| Crystal | Symmetry | Case | Theory | Remark | Result | expt. |
|---|---|---|---|---|---|---|
| IrVGe | P4̄2m | - | GAM | - | calculated bandgap energy 0.0 eV | - |
| Sr2Au2AsSb | P-6m2 | - | MACE-MPA-0 (machine-learned potential) | - | Hill-averaged shear modulus GH 27.60 GPa; Hill-averaged Young's modulus 69.74 GPa; Hill-averaged Poisson ratio 0.264; speed of sound (longitudinal, polycrystalline) 3.314 km s⁻¹; polycrystalline shear wave velocity 1.878 km s⁻¹; Debye temperature from elastic constants 207.0 K | - |
| NbTaB₃ | Amm2 | +1% axial strain in the [010] direction | r²SCAN | - | N(E) within ~0.2 eV of EF 0.254 states/eV per atom; elastic strain energy 1.218 meV atom⁻¹; uniaxial normal stress (compression negative) 3.973 GPa | - |
| Al₃Ga₅TeSe₇ | P3m1 | -1.5% (0001) biaxial strain | r²SCAN+D3(BJ) | - | electron effective mass m* 0.55 mₑ | - |
| PtFeTaTi | F4̄3m | - | HSE06 | doubtful: it includes the strain energy of another functional's geometry | ΔHf -0.4 eV atom⁻¹ | - |
| Pt₃SnZrSe₁₀ | P3m1 | +0.8% (0001) biaxial strain | r²SCAN+D3(BJ) | - | lattice parameter a 3.785 Å; lattice constant c 27.73 Å; volumetric mass density 7.650 g/cm³; mean nearest-neighbour distance 2.593 Å; shortest bond length from Zr to its first coordination sphere 2.688 Å; longest Zr bond length in the first coordination shell 2.695 Å | - |
| TaPtSi | Cmcm | - | PET-OMat-S (machine-learned potential) | - | Debye temperature from elastic constants 318.0 K | TaPtSi (Pnma): Debye temperature 318 K (polycrystal, calorimetric, low-temperature specific heat) |
| CuPt₅ | P6̄2m | +5.4% shear, axes [0001] and [11̄00] | HSE06 | - | calculated bandgap energy 0.0 eV | - |
| CoN | P63mc | - | MACE-MPA-0 (machine-learned potential) | - | energy difference ΔE with respect to the zincblende phase 62.25 meV atom⁻¹ | - |
| Ca2NbO4 | I4/mmm | - | SevenNet-0 (machine-learned potential) | - | wavenumber of the lowest-lying optical phonon at the Brillouin zone centre (negative if imaginary) -88.28 cm^-1 | - |
| Cr₃Cu₂SbSe₈ | R3̄m | up-up-down magnetic order | PBEsol | - | largest atomic spin magnetic moment 2.710 μB; energy relative to the ferromagnetically initialized state 47.08 meV per Cr atom; N(E) within ~0.4 eV of EF 0.347 states/eV per atom; spin polarization near EF 10.13 % | - |
| TiSi₂O₆ | C2 | - | r²SCAN | doubtful | electron effective mass m* 6.42 mₑ | - |
| Al₅Co₄Ta | P4/mmm | +1% biaxial strain in (001), no Poisson relaxation | PBEsol | - | N(E) within ~0.2 eV of EF 0.513 states/eV per atom; elastic strain energy 3.363 meV atom⁻¹; mean biaxial stress (tension positive) 4.168 GPa | - |
| PbZr₃C | Cmcm | in the unit cell of Zr₃GaC | r²SCAN | - | mean nearest-neighbour distance 2.408 Å; average nearest-neighbor distance at the 8-coordinate Pb site 2.958 Å | - |
| CoTa | P4/mmm | in the unit cell of TaPd | SevenNet-l3i5 (machine-learned potential) | - | compression modulus 97 GPa | - |
| HfLu₂SrO₆ | R3̄ | - | MS2 | - | harmonic average of the effective mass of holes over crystal directions 3.244 mₑ | - |